DFT results

A two-dimensional crystal of PtSe2Br2 (C2/m) (3 layers thick) was studied in HSE06+D3, where its average nearest-neighbor distance ⟨d_NN⟩ equals 2.428 Å, its thickness between the outermost atoms equals 19.11 Å and its mean interlayer spacing ⟨d⟩ equals 7.222 Å.

Co2Cu2Al (R-3m) was studied in EAM (force field), where its elastic stiffness coefficient c44 equals 33.82 GPa, its polycrystalline Poisson's ratio ν (Hill average) equals 0.339, its v_L (polycrystal) equals 4.683 km/s, its transverse sound velocity v_t of the polycrystalline aggregate equals 2.311 km/s and its elastic-constant Debye temperature T_D equals 334.3 K.

NbSn2Se5S (Cm) was studied in LDA (remark: doubtful: it includes the strain energy of another functional's geometry), where its mixing energy relative to NbSn2S6 and NbSn2Se6 in the C2/m structure equals -5.743 meV atom⁻¹.

Within optB88-vdW, neutral W_Nb in TaNb2WS8 (Imm2) (24-atom host supercell, chemical potentials taken from the elemental phases) (remark: doubtful: it includes the strain energy of another functional's geometry) is found to have a ΔE_f of 0.59 eV.

Within PBEsol, the (110) surface of TiNiSb (F-43m) (6.2 Å thick) is found to have a density of states within about 0.2 eV of the Fermi energy of 0.731 states/eV per atom.

Within PBEsol, Mo substituting for V in Ta2NbVN4 (P-6m2) (1 in 4) is found to have a ΔE_sub of 1.23 eV.

Within PET-OMAD-S (machine-learned potential), YScPt (P-62m) (remark: without LO-TO splitting) is found to have a highest phonon wavenumber at q = 0 (without LO–TO splitting) of 264 cm^-1.

Within SG4, the (110) surface of ZrCu2In (Fm-3m) (9.0 Å film) is found to have a calculated E_gap of 0.00 eV.

Within HSE06, Rb2OsO2F4 (C2/m) (remark: doubtful: two programs disagree under PBEsol) is found to have a cell volume per atom of 17.2 Å³ per atom.

Within HSE06, CaSnN2 (R-3m) is found to have a calculated E_gap of 2.75 eV. Measurements on it find a band gap of 2.3 eV (UV-vis diffuse reflectance).

Within optB86b-vdW, neutral Y_i in Y4AlS3 (Cmmm) (supercell of 32 atoms) is found to have a density of states within about 0.4 eV of the Fermi energy of 0.438 states/eV per atom.

O substituting for B in Ru7B3 (P63mc) (1 in 12) was studied in HSE06, where its density of states within about 0.4 eV of the Fermi energy equals 0.601 states/eV per atom.

Within HSE06+D3(BJ), a two-dimensional crystal of TaWS3Se (Pm) (1-layer) is found to have a calculated E_gap of 0.00 eV.

Within PBEsol, Ag2Fe2Rh8Al3Ga (I4/mmm) is found to have a density of states within about 0.4 eV of the Fermi energy of 0.607 states/eV per atom, a spin polarization P close to the Fermi level of -4.50 %, a Voigt–Reuss–Hill shear modulus of 75.66 GPa, a polycrystalline Young's modulus (Hill) of 202.5 GPa, a highest Gamma-point phonon wavenumber of the calculated cell of 328.8 cm^-1 and a largest local spin magnetic moment μ_spin of 3.204 Bohr magnetons.

Neutral O_i in SrMgInAl2 (Imm2) (25-atom host supercell, chemical potentials taken from the elemental phases) was studied in PBEsol, where its ΔE_f equals -3.88 eV.

The (001) surface of Cu2Ge (P4/nmm) (11.9 Å film) was studied in PBEsol (remark: doubtful), where its density of states within about 0.2 eV of the Fermi energy equals 0.394 states/eV per atom.

Within r²SCAN, Fe substituting for Pt in Hf6PtBi (Pm-3) (1 in 4) is found to have a density of states within about 0.4 eV of the Fermi energy of 0.858 states/eV per atom, a spin polarization P close to the Fermi level of -7.64 %, a net spin magnetization integrated over the cell of 1.591 Bohr magnetons and a largest local spin magnetic moment μ_spin of 2.849 Bohr magnetons.

Within SOGGA, Cl_Te in Cu2AlTeSe2 (Cm) (1 in every 6 substituted) is found to have a density of states within about 0.4 eV of the Fermi energy of 0.485 states/eV per atom.

Neutral V_In (site 2 of 4) in ordered InSe0.5S0.5 (P6_3mc) (supercell of 48 atoms) was studied in r2SCAN+D3(BJ) (remark: doubtful), where its net spin magnetization integrated over the cell equals 1 Bohr magnetons and its largest local spin magnetic moment μ_spin equals 0.237 Bohr magnetons.

Po_S in Mg2OS (Pmmn) (1 in every 8 substituted) was studied in r2SCAN+D3(BJ)-ATM, where its calculated largest gap near E_F equals 3.515 eV and its calculated E_LUMO − E_HOMO equals 3.515 eV.

The (010) surface of InAlPAs (Cm) (4.1 Å thick) was studied in PBEsol, where its CBM depth below vacuum equals 3.75 eV.

Within r²SCAN, the (001) surface of Pd5S2 (C2/c) (5.3 Å film) is found to have a density of states within about 0.2 eV of the Fermi energy of 0.601 states/eV per atom.

Within vdW-DF2, neutral V_Pt in IrPtGe2 (P2_1/m) (supercell of 32 atoms) is found to have a density of states within about 0.4 eV of the Fermi energy of 0.267 states/eV per atom.

Neutral V_As in IrAsTe (P2_13) (supercell of 48 atoms) was studied in HSE06, where its calculated largest gap near E_F equals 0.777 eV and its calculated E_LUMO − E_HOMO equals 0.000 eV.

A (101) film of CoAu5 (about 11 Å thick ({331} on the underlying cubic axes)) was studied in r²SCAN, where its electron work function equals 5.02 eV.

The (11-20) surface of Cs3RbK2Sb2 (P3m1) (6.1 Å thick) was studied in HSE06, where its calculated minimum direct energy gap equals 0.474 eV.

MgSc4PdCu2 (R-3m) was studied in HSE12s, where its calculated E_gap equals 0.00 eV.

SrAuCuSi2 (I-4m2) was studied in LDA, where its density of states within about 0.4 eV of the Fermi energy equals 0.318 states/eV per atom.

YAuSi (P-6m2) was studied in r²SCAN, where its ΔE_f equals -0.92 eV per atom.

Pb substituting for Bi in AgBiF4 (I41md) (1 in 4) was studied in PBE0, where its calculated largest gap near E_F equals 3.110 eV, its calculated E_LUMO − E_HOMO equals 2.024 eV, its net spin magnetization integrated over the cell equals 1 Bohr magnetons and its largest local spin magnetic moment μ_spin equals 0.591 Bohr magnetons.

LiScI4 (C2/m) was studied in MS2 (remark: doubtful), where its hole effective mass m_h* harmonically averaged over directions equals 0.987 m₀.

The (110) surface of Sc4ZrRh5 (P4/mmm) (9.1 Å thick) was studied in PBEsol (remark: doubtful), where its density of states within about 0.2 eV of the Fermi energy equals 0.619 states/eV per atom.